rVV10 gives NbMo3Se2Te6 [P3m1, trigonal] (remark: without LO-TO splitting) a top optical phonon of 288 cm⁻¹. DFT (r2SCAN) predicts that KRb3Sr4Bi4 [I4mm, tetragonal] (+3.6% (001) biaxial strain) (remark: without LO-TO splitting) has a top optical phonon of 139 cm⁻¹. PET-OMat-S+D3(BJ) (machine-learned potential) gives bismuthinite (Bi2S3) [Pnma] (+3.6% shear strain between [010] and [100]) (remark: without LO-TO splitting) a top optical phonon of 296 cm⁻¹. DFT (r2SCAN) gives Y3InN [Pm-3m, cubic] (remark: without LO-TO splitting) a top optical phonon of 404 cm⁻¹. DFT (PBEsol) gives RbAuSeS2 [C2/c] (remark: without LO-TO splitting) a top optical phonon of 354 cm⁻¹. optB88-vdW gives cubic SrCl2 (remark: without LO-TO splitting) a top optical phonon of 187 cm⁻¹. r2SCAN+rVV10 predicts that VPtS3Te [P3m1, trigonal] (remark: without LO-TO splitting) has a top optical phonon of 345 cm⁻¹. DFT (PBEsol) gives ZrTiRuN3 [P312] (remark: without LO-TO splitting) a top optical phonon of 630 cm⁻¹. rVV10 predicts that SNF [P-421c, tetragonal] (at 4 GPa) (remark: without LO-TO splitting) has a top optical phonon of 1104 cm⁻¹. vdW-DF-cx gives BaAu2P4 [I4/mmm, tetragonal] (remark: without LO-TO splitting) a top optical phonon of 454 cm⁻¹. DFT (r2SCAN) gives 4H-SiC (remark: without LO-TO splitting) a top optical phonon of 928 cm⁻¹. Experimentally, SiC (3-layer polytype, F-43m) has a highest zone-centre phonon of 795 cm⁻¹ (Raman). MACE-MPA-0 (machine-learned potential) predicts that TaMoInC [P-3m1, trigonal] (remark: without LO-TO splitting) has a top optical phonon of 534 cm⁻¹.